Calculated properties

At the DFT (r2SCAN) level, Ga_{Si} in LaAu6Si2 (P4/mmm) (1 in 8) shows a lattice constant a of 4.406 Å, a lattice constant c of 8.704 Å, a mean distance from the doped site to its 5 nearest neighbours of 2.552 Å and a change in volume per atom of 0.548 %.
According to DFT (r2SCAN), F_{O} in Sr3CaIrO6 (R-3c) (1 in 24) has a lattice constant a of 9.752 Å, a lattice constant c of 11.48 Å, a mean distance from the doped site to its nearest neighbour of 2.179 Å and a change in volume per atom of 0.154 %.
At the DFT (PBEsol) level, Eu_{Ca} in CaMg8Pd4 (C2/m) (1 in 4) shows a lattice constant a of 10.93 Å, a lattice constant b of 9.351 Å, a lattice constant c of 5.629 Å, a mean distance from the doped site to its 20 nearest neighbours of 3.470 Å and a change in volume per atom of 0.156 %.
According to hybrid DFT (HSE06), Na3GaI4 (I4/mmm) has a lattice constant a of 6.539 Å, a lattice constant c of 13.08 Å, a density of 3.839 g/cm³, a mean distance to the nearest neighbour of 3.248 Å and a shortest distance between two atoms of 3.212 Å.
At the DFT (r2SCAN) level, Ag substituting for Au in Zr2AuAl2 (P4/mbm) (1 in 8) shows a lattice constant a of 6.600 Å, a lattice constant c of 4.320 Å, a mean distance from the doped site to its 4 nearest neighbours of 2.564 Å and a change in volume per atom of 0.176 %.
At the DFT (r2SCAN) level, HfAgCu4 (F-43m) shows a lattice constant a of 6.900 Å, a density of 10.93 g/cm³, a mean distance to the nearest neighbour of 2.576 Å and a mean distance from Ag to its 16 nearest neighbours of 2.892 Å.
At the DFT (r2SCAN) level, As_{Si} in V5MnSi2 (P-4m2) (1 in 8) shows a lattice constant a of 4.616 Å, a lattice constant c of 4.630 Å, a mean distance from the doped site to its 12 nearest neighbours of 2.604 Å and a change in volume per atom of 0.298 %.
Measurements on Hf3Te2 (I4/mmm) find a = 3.684, c = 17.901 Å (cell quoted from ICSD entry 75936). At the r²SCAN+D3(BJ) level, Hf3Te2 (I4/mmm) shows a lattice constant a of 3.682 Å, a lattice constant c of 18.21 Å, a density of 10.64 g/cm³, a mean distance to the nearest neighbour of 2.937 Å and a mean spacing of the layers of 9.103 Å.
At the DFT (r2SCAN) level, Mg substituting for Ge in NbGe2 (P3212) (1 in 18) shows a lattice constant a of 4.984 Å, a lattice constant c of 6.816 Å, a mean distance from the doped site to its 10 nearest neighbours of 2.830 Å and a change in volume per atom of 0.766 %.
According to r²SCAN+D3(BJ), SbSe (C2/m) has a lattice constant a of 14.29 Å, a lattice constant b of 3.932 Å, a lattice constant c of 4.208 Å, a density of 5.702 g/cm³, a mean distance to the nearest neighbour of 2.659 Å and a β of the conventional cell of 98.42 °.
At the DFT (r2SCAN) level, MgCdSSe (Pmc21) shows a lattice constant a of 4.199 Å, a lattice constant b of 7.223 Å, a lattice constant c of 6.774 Å, a density of 4.005 g/cm³, a mean distance to the nearest neighbour of 2.503 Å and a mean distance from Se to its 4 nearest neighbours of 2.609 Å.
At the DFT (r2SCAN) level, Y2CuAl3 (P3m1) shows a lattice constant a of 4.446 Å, a lattice constant c of 7.229 Å, a density of 4.325 g/cm³, a mean distance to the nearest neighbour of 2.732 Å and a shortest distance between two atoms of 2.594 Å.